{"formula": "MgSnZn2O4", "sg": "P-42m", "case": "+1.6% uniaxial strain along [001]", "xc": "PBE", "strain energy [meV atom⁻¹]": 0.564}
{"formula": "bismuth(III) chloride", "case": "free-standing 2D crystal", "xc": "PBEsol+D3", "CBM depth below vacuum [eV]": 4.27}
{"formula": "Ru2NiSi6", "sg": "I4/mmm", "xc": "r²SCAN", "mean atomic volume [Å³/atom]": 14.2}
{"formula": "Cs2PtC2", "sg": "P-3m1", "xc": "GLLB-SC", "remark": "doubtful", "direction-averaged hole mass m_h (harmonic mean) [m0]": 0.529}
{"formula": "rock-salt barium monoselenide", "sg": "Fm-3m", "lab value": "highest zone-centre phonon 100 cm⁻¹ (infrared reflection TO mode)", "xc": "PBEsol", "remark": "without LO-TO splitting", "highest optical phonon frequency at Γ [1/cm]": 107}
{"formula": "LiTl2NiF6", "sg": "Fm-3m", "xc": "PBE+U", "largest single-site spin moment (m_max) [Bohr magnetons]": 1.840}
{"formula": "K2BaSi4", "sg": "Ima2", "case": "+2.4% uniaxial strain along [010]", "xc": "PBE", "strain energy [meV atom⁻¹]": 1.122, "uniaxial stress (tension positive) [GPa]": 0.479}
{"formula": "BiSbTe3", "sg": "C2/m", "xc": "r2SCAN+D3(BJ)-ATM", "calculated smallest valence-to-conduction band gap at the same k-point [eV]": 0.251}
{"formula": "SnSiGe2", "sg": "R3m", "case": "+3% biaxial strain in the (0001) plane", "xc": "PBEsol", "calculated energy gap [eV]": 0.00}
{"formula": "tungstia", "sg": "P-42_1m", "case": "at 8 GPa", "lab value": "WO3 (P21/c) at ambient pressure: smallest direct gap 3.5 eV (direct optical gap, photoelectrochemical)", "xc": "PBE", "calculated smallest valence-to-conduction band gap at the same k-point [eV]": 1.021}
{"formula": "InGa2N3", "sg": "Cm", "case": "-2% biaxial strain in the (001) plane", "xc": "GFN1-xTB (tight binding)", "mean atomic volume [Å³/atom]": 13.9}
{"formula": "CdZnTe2", "sg": "P3m1", "case": "+1.5% uniaxial strain along [11-20]", "xc": "GLLB-SC", "calculated smallest valence-to-conduction band gap at the same k-point [eV]": 1.409}
{"formula": "InSc5N6", "sg": "P-3m1", "xc": "LDA", "D_calc [g/cm3]": 5.292, "average nearest-neighbor distance [angstrom]": 2.220, "a [angstrom]": 3.160, "lattice parameter c [angstrom]": 15.37, "average In-site bond length (6 nearest neighbors) [angstrom]": 2.276}
{"formula": "GaB3P4", "sg": "P-43m", "case": "P-42m order", "xc": "PET-OMat-S (machine-learned potential)", "relative energy E_rel (reference: P-43m ordering) [meV atom⁻¹]": 0.000}
{"formula": "NaSbSe2", "sg": "R-3m", "lab value": "NaSbSe2 (Fm-3m): band gap 1.3 eV (298 K, approximate)", "xc": "HSE06@PBE", "calculated smallest valence-to-conduction band gap at the same k-point [eV]": 1.421}
{"formula": "elemental ruthenium", "sg": "P6_3/mmc", "xc": "PBE", "average nearest-neighbor distance [angstrom]": 2.681, "a [angstrom]": 2.705, "lattice parameter c [angstrom]": 8.716, "average Ru-site bond length (12 nearest neighbors) [angstrom]": 2.693}
{"formula": "SbInP2", "sg": "Cm", "xc": "PET-OMat-S (machine-learned potential)", "remark": "without LO-TO splitting", "highest optical phonon frequency at Γ [1/cm]": 300}
{"formula": "Sc4InN5", "sg": "Immm", "case": "-0.8% biaxial strain in the (010) plane", "xc": "PET-MAD-S 1.6 (machine-learned potential)", "mean atomic volume [Å³/atom]": 11.4}
{"formula": "ZrVAl6", "sg": "P4/mmm", "xc": "PBEsol", "formation energy [eV per atom]": -0.31}
{"formula": "ZrSiC2", "sg": "R3m", "case": "+1.5% biaxial strain in the (0001) plane", "xc": "PBE0", "calculated smallest valence-to-conduction band gap at the same k-point [eV]": 2.516}
{"formula": "Hf3NbS8", "sg": "P2/m", "xc": "PBE+D3(BJ)", "mean atomic volume [Å³/atom]": 20.6}
{"formula": "NiCuIn", "sg": "P3m1", "xc": "RPBE", "remark": "doubtful: it includes the strain energy of another functional's geometry", "formation energy [eV per atom]": 0.07}
{"formula": "Ge2SSe", "case": "free-standing 2D crystal, +4.8% biaxial strain in its plane", "xc": "HSE06@PBE", "CBM depth below vacuum [eV]": 3.44}
{"formula": "MgAl2CGe", "sg": "P3m1", "case": "at 6 GPa", "xc": "WC", "calculated energy gap [eV]": 0.00}